DFT results

When MoIr3 (P63/mmc) is calculated with DFT (r2SCAN), the lattice parameter a is 5.503 Å and the c-axis lattice parameter is 4.386 Å. Measurements on it find a = 5.487, c = 4.385 Å (polycrystal, X-ray powder diffraction).

We ran DFT (r2SCAN) on MgRu2Sn2 (P4/mbm) and found that its lattice parameter a is 7.452 Å and its c-axis lattice parameter is 3.209 Å.

We ran DFT (r2SCAN) on phosphorus on the carbon site (PC) in La2Ru2CGe2 (C2/m) (site fraction 1/4) and found that its lattice parameter a is 11.51 Å, its b-axis length is 4.239 Å, its c-axis lattice parameter is 7.290 Å, its average distance from the dopant site to its 2 nearest neighbors is 2.151 Å and its volumetric strain based on volume per atom is 1.961 %.

When Al substituting for Si (site 6 of 14) in GeSi7 (P1) (1 in 28) is calculated with DFT (r2SCAN), the lattice parameter a is 3.875 Å, the b-axis length is 8.683 Å, the c-axis lattice parameter is 10.22 Å, the average distance from the dopant site to its 4 nearest neighbors is 2.430 Å and the volumetric strain based on volume per atom is 0.759 %.

We ran DFT (r2SCAN) on antimony on the zinc site (SbZn) in Cd2ZnWO6 (P21/c) (site fraction 1/4) and found that its lattice parameter a is 5.430 Å, its b-axis length is 5.534 Å, its c-axis lattice parameter is 9.554 Å, its average distance from the dopant site to its 6 nearest neighbors is 2.221 Å and its volumetric strain based on volume per atom is 3.159 %.

We ran DFT (r2SCAN) on antimony on the phosphorus site (SbP) in Al7PAs6 (Cm) (site fraction 1/5) and found that its lattice parameter a is 13.29 Å, its b-axis length is 4.008 Å, its c-axis lattice parameter is 12.02 Å, its average distance from the dopant site to its 4 nearest neighbors is 2.608 Å and its volumetric strain based on volume per atom is 1.049 %.

When Ti2TaCu6 (P6/mmm) is calculated with DFT (r2SCAN), the lattice parameter a is 7.313 Å and the c-axis lattice parameter is 2.558 Å.

When Sr2Zn2GeSn (P-6m2) is calculated with DFT (r2SCAN), the lattice parameter a is 4.480 Å and the c-axis lattice parameter is 9.117 Å.

When Sn2SSe (Pmc21) is calculated with r2SCAN+rVV10, the lattice parameter a is 4.041 Å, the b-axis length is 4.532 Å, the c-axis lattice parameter is 11.40 Å, the crystal density is 5.542 g/cm³, the mean distance to the closest neighbouring atom is 2.663 Å and the mean layer spacing is 5.700 Å.

We ran r2SCAN+rVV10 on tantalum on the tungsten site (TaW) in TiW2NbSe8 (P-6m2) (site fraction 1/8) and found that its lattice parameter a is 3.394 Å, its c-axis lattice parameter is 25.94 Å, its average distance from the dopant site to its 6 nearest neighbors is 2.576 Å and its volumetric strain based on volume per atom is 0.633 %.

We ran DFT-PBEsol on gadolinium on the lanthanum site (GdLa) in Na2LaO6I (R-3) (site fraction 1/7) and found that its lattice parameter a is 5.803 Å, its c-axis lattice parameter is 14.11 Å, its average distance from the dopant site to its 6 nearest neighbors is 2.280 Å and its volumetric strain based on volume per atom is -0.836 %.

When silicon on the germanium site (SiGe) in beta-MoGe2 (I4/mmm) (site fraction 1/18) is calculated with DFT (r2SCAN), the lattice parameter a is 3.313 Å, the c-axis lattice parameter is 8.171 Å, the average distance from the dopant site to its 10 nearest neighbors is 2.693 Å and the volumetric strain based on volume per atom is -0.620 %.